ilmenite-type zinc metatitanate (0001) (R-3) (film thickness 9.2 Å) was studied in PBEsol, where its ionization energy equals 6.5 eV.
Within HSE06@PBE, a 2D form of orthorhombic germanium(II) sulfide (3-layer slab) is found to have an ionization energy of 5.2 eV. As measured, GeS (orthorhombic layered, Pnma) has an ionisation energy of 5.74 eV (XPS).